DFT results

1. double perovskite LiLa$_{2}$TaO$_{6}$, temperature: 300 K: r2SCAN phonon thermal conductivity (κ$_{ph}$) 2.1 W/m·K, phonon thermal conductivity of the isotopically pure crystal 2.1 W/m·K, κ$_{lat}$ (grain size 100 nm) 1.8 W/m·K, lattice contribution to the thermal diffusivity 0.82 mm²/s, heat capacity at constant volume (C$_{v}$) 2.59 MJ/(m³ K), C$_{v}$-weighted anharmonic phonon linewidth as % of frequency 4.9
2. LaScTeO$_{6}$ (space group #163), temperature: 600 K: r2SCAN a-axis lattice thermal conductivity 3.2 W/m·K, κ$_{ph}$ ∥ b 3.2 W/m·K, phonon thermal conductivity parallel to c 2.6 W/m·K
3. Li$_{2}$Ni$_{3}$AsO$_{8}$ (space group #148), temperature: 600 K: r2SCAN+U a-axis lattice thermal conductivity 8.8 W/m·K, κ$_{ph}$ ∥ b 8.8 W/m·K, phonon thermal conductivity parallel to c 11 W/m·K
4. TbBi$_{2}$O$_{4}$I (space group #123), temperature: 600 K: r2SCAN phonon thermal conductivity (κ$_{ph}$) 2.7 W/m·K, phonon thermal conductivity of the isotopically pure crystal 2.7 W/m·K, κ$_{lat}$ (grain size 100 nm) 2.3 W/m·K, lattice contribution to the thermal diffusivity 1.3 mm²/s, heat capacity at constant volume (C$_{v}$) 2.14 MJ/(m³ K), C$_{v}$-weighted anharmonic phonon linewidth as % of frequency 6.7
5. Ba$_{3}$B$_{2}$S$_{6}$ (space group #15), temperature: 300 K: r2SCAN+rVV10 a-axis lattice thermal conductivity 1.9 W/m·K, κ$_{ph}$ ∥ b 1.8 W/m·K, phonon thermal conductivity parallel to c 1.5 W/m·K
6. V$_{4}$S$_{9}$Br$_{4}$ (space group #129), temperature: 300 K: r2SCAN+rVV10 a-axis lattice thermal conductivity 2.2 W/m·K, κ$_{ph}$ ∥ b 2.2 W/m·K, phonon thermal conductivity parallel to c 0.61 W/m·K
7. CaZn$_{2}$WN$_{4}$ (space group #31), temperature: 600 K: r2SCAN a-axis lattice thermal conductivity 6.0 W/m·K, κ$_{ph}$ ∥ b 3.8 W/m·K, phonon thermal conductivity parallel to c 4.9 W/m·K
8. Ba$_{2}$Pd(PO$_{4}$)$_{2}$ (space group #12), temperature: 300 K: r2SCAN a-axis lattice thermal conductivity 3.4 W/m·K, κ$_{ph}$ ∥ b 4.7 W/m·K, phonon thermal conductivity parallel to c 3.0 W/m·K
9. Ba2La3Si3O12F (space group P63/m), at 300 K: r2SCAN phonon thermal conductivity (κ$_{ph}$) 2.6 W/m·K, phonon thermal conductivity of the isotopically pure crystal 2.6 W/m·K, κ$_{lat}$ (grain size 100 nm) 1.8 W/m·K, lattice contribution to the thermal diffusivity 1.3 mm²/s, heat capacity at constant volume (C$_{v}$) 2.06 MJ/(m³ K), C$_{v}$-weighted anharmonic phonon linewidth as % of frequency 2.5
10. BeGeAsP (space group #9), temperature: 300 K: r2SCAN a-axis lattice thermal conductivity 47 W/m·K, κ$_{ph}$ ∥ b 47 W/m·K, phonon thermal conductivity parallel to c 50 W/m·K
11. Ba$_{2}$Fe$_{3}$O$_{8}$ (space group #2), temperature: 300 K: r2SCAN+U a-axis lattice thermal conductivity 3.3 W/m·K, κ$_{ph}$ ∥ b 3.6 W/m·K, phonon thermal conductivity parallel to c 2.6 W/m·K
12. GeP$_{2}$Se$_{6}$ (space group #146), temperature: 300 K: r2SCAN+rVV10 phonon thermal conductivity (κ$_{ph}$) 2.6 W/m·K, phonon thermal conductivity of the isotopically pure crystal 2.6 W/m·K, κ$_{lat}$ (grain size 100 nm) 1.7 W/m·K, lattice contribution to the thermal diffusivity 1.7 mm²/s, heat capacity at constant volume (C$_{v}$) 1.53 MJ/(m³ K), C$_{v}$-weighted anharmonic phonon linewidth as % of frequency 1.7
13. orthorhombic MgSnN$_{2}$, temperature: 600 K: r2SCAN a-axis lattice thermal conductivity 20 W/m·K, κ$_{ph}$ ∥ b 19 W/m·K, phonon thermal conductivity parallel to c 21 W/m·K
14. ordered Ga$_{0.2}$Al$_{0.8}$Sb (space group #44), temperature: 300 K: r2SCAN+rVV10 a-axis lattice thermal conductivity 42 W/m·K, κ$_{ph}$ ∥ b 33 W/m·K, phonon thermal conductivity parallel to c 37 W/m·K
15. LaMoO$_{4}$ (space group #63), temperature: 300 K: r2SCAN+U phonon thermal conductivity (κ$_{ph}$) 5.1 W/m·K, phonon thermal conductivity of the isotopically pure crystal 5.1 W/m·K, κ$_{lat}$ (grain size 100 nm) 3.6 W/m·K, lattice contribution to the thermal diffusivity 2.4 mm²/s, heat capacity at constant volume (C$_{v}$) 2.14 MJ/(m³ K), C$_{v}$-weighted anharmonic phonon linewidth as % of frequency 3.5
16. Co$_{3}$(C$_{2}$O$_{4}$)(SeO$_{3}$)$_{2}$ (space group #12), temperature: 600 K: r2SCAN+U a-axis lattice thermal conductivity 2.5 W/m·K, κ$_{ph}$ ∥ b 2.0 W/m·K, phonon thermal conductivity parallel to c 1.3 W/m·K
17. chopinite Mg$_{3}$(PO$_{4}$)$_{2}$ (space group #14), temperature: 300 K: r2SCAN phonon thermal conductivity (κ$_{ph}$) 7.8 W/m·K, phonon thermal conductivity of the isotopically pure crystal 7.8 W/m·K, κ$_{lat}$ (grain size 100 nm) 5.4 W/m·K, lattice contribution to the thermal diffusivity 3.2 mm²/s, heat capacity at constant volume (C$_{v}$) 2.45 MJ/(m³ K), C$_{v}$-weighted anharmonic phonon linewidth as % of frequency 1.5
18. KNaSi$_{2}$O$_{5}$ (space group #14), temperature: 300 K: r2SCAN a-axis lattice thermal conductivity 3.3 W/m·K, κ$_{ph}$ ∥ b 1.4 W/m·K, phonon thermal conductivity parallel to c 1.4 W/m·K
19. Tl$_{2}$B$_{2}$Se$_{7}$ (space group #15), temperature: 600 K: r2SCAN+rVV10 a-axis lattice thermal conductivity 0.40 W/m·K, κ$_{ph}$ ∥ b 0.20 W/m·K, phonon thermal conductivity parallel to c 0.30 W/m·K
20. LaCoIrO6 (space group P312), at 300 K: r2SCAN+U a-axis lattice thermal conductivity 5.7 W/m·K, κ$_{ph}$ ∥ b 5.7 W/m·K, phonon thermal conductivity parallel to c 5.0 W/m·K
21. MgGaAlS4 (space group I-4), at 600 K: r2SCAN phonon thermal conductivity (κ$_{ph}$) 5.4 W/m·K, phonon thermal conductivity of the isotopically pure crystal 5.4 W/m·K, κ$_{lat}$ (grain size 100 nm) 3.4 W/m·K, lattice contribution to the thermal diffusivity 3.0 mm²/s, heat capacity at constant volume (C$_{v}$) 1.80 MJ/(m³ K), C$_{v}$-weighted anharmonic phonon linewidth as % of frequency 1.8
22. LaAl(BO$_{3}$)$_{2}$ (space group #148), temperature: 300 K: r2SCAN phonon thermal conductivity (κ$_{ph}$) 5.5 W/m·K, phonon thermal conductivity of the isotopically pure crystal 5.5 W/m·K, κ$_{lat}$ (grain size 100 nm) 4.2 W/m·K, lattice contribution to the thermal diffusivity 2.3 mm²/s, heat capacity at constant volume (C$_{v}$) 2.43 MJ/(m³ K), C$_{v}$-weighted anharmonic phonon linewidth as % of frequency 2.4
23. Sr$_{2}$ScAlO$_{5}$ (space group #46), temperature: 600 K: r2SCAN phonon thermal conductivity (κ$_{ph}$) 1.9 W/m·K, phonon thermal conductivity of the isotopically pure crystal 1.9 W/m·K, κ$_{lat}$ (grain size 100 nm) 1.7 W/m·K, lattice contribution to the thermal diffusivity 0.66 mm²/s, heat capacity at constant volume (C$_{v}$) 2.80 MJ/(m³ K), C$_{v}$-weighted anharmonic phonon linewidth as % of frequency 7.4
24. MgMnMo$_{2}$N$_{4}$ (space group #13), temperature: 600 K: r2SCAN a-axis lattice thermal conductivity 4.4 W/m·K, κ$_{ph}$ ∥ b 17 W/m·K, phonon thermal conductivity parallel to c 16 W/m·K
25. chalcopyrite CuAlTe$_{2}$, temperature: 600 K: r2SCAN+rVV10 phonon thermal conductivity (κ$_{ph}$) 4.7 W/m·K, phonon thermal conductivity of the isotopically pure crystal 4.7 W/m·K, κ$_{lat}$ (grain size 100 nm) 2.5 W/m·K, lattice contribution to the thermal diffusivity 3.1 mm²/s, heat capacity at constant volume (C$_{v}$) 1.51 MJ/(m³ K), C$_{v}$-weighted anharmonic phonon linewidth as % of frequency 3.0
26. chalcopyrite CuAlS$_{2}$ (space group #122), temperature: 600 K: r2SCAN phonon thermal conductivity (κ$_{ph}$) 3.0 W/m·K, phonon thermal conductivity of the isotopically pure crystal 3.0 W/m·K, κ$_{lat}$ (grain size 100 nm) 1.6 W/m·K, lattice contribution to the thermal diffusivity 1.4 mm²/s, heat capacity at constant volume (C$_{v}$) 2.17 MJ/(m³ K), C$_{v}$-weighted anharmonic phonon linewidth as % of frequency 5.4
27. In3GaN4 (space group Cm), at 600 K: r2SCAN a-axis lattice thermal conductivity 22 W/m·K, κ$_{ph}$ ∥ b 26 W/m·K, phonon thermal conductivity parallel to c 24 W/m·K
28. HfS$_{2}$ (space group #166), temperature: 300 K: r2SCAN+rVV10 a-axis lattice thermal conductivity 14 W/m·K, κ$_{ph}$ ∥ b 14 W/m·K, phonon thermal conductivity parallel to c 2.0 W/m·K
29. CoFeO(PO$_{4}$) (space group #62), temperature: 600 K: r2SCAN+U a-axis lattice thermal conductivity 1.7 W/m·K, κ$_{ph}$ ∥ b 2.7 W/m·K, phonon thermal conductivity parallel to c 1.8 W/m·K
30. ordered Mg$_{0.5}$Zn$_{0.5}$TiO$_{3}$ (space group #146), temperature: 600 K: r2SCAN a-axis lattice thermal conductivity 3.6 W/m·K, κ$_{ph}$ ∥ b 3.6 W/m·K, phonon thermal conductivity parallel to c 3.1 W/m·K
31. ThNF (space group R-3m), at 300 K: r2SCAN a-axis lattice thermal conductivity 10 W/m·K, κ$_{ph}$ ∥ b 10 W/m·K, phonon thermal conductivity parallel to c 4.7 W/m·K
32. orthorhombic BaSi2 (space group Pnma), at 300 K: r2SCAN phonon thermal conductivity (κ$_{ph}$) 1.4 W/m·K, phonon thermal conductivity of the isotopically pure crystal 1.4 W/m·K, κ$_{lat}$ (grain size 100 nm) 0.98 W/m·K, lattice contribution to the thermal diffusivity 1.1 mm²/s, heat capacity at constant volume (C$_{v}$) 1.28 MJ/(m³ K), C$_{v}$-weighted anharmonic phonon linewidth as % of frequency 2.3; vs observed: thermal conductivity 1.38 W/(m K) (polycrystal, 295 K)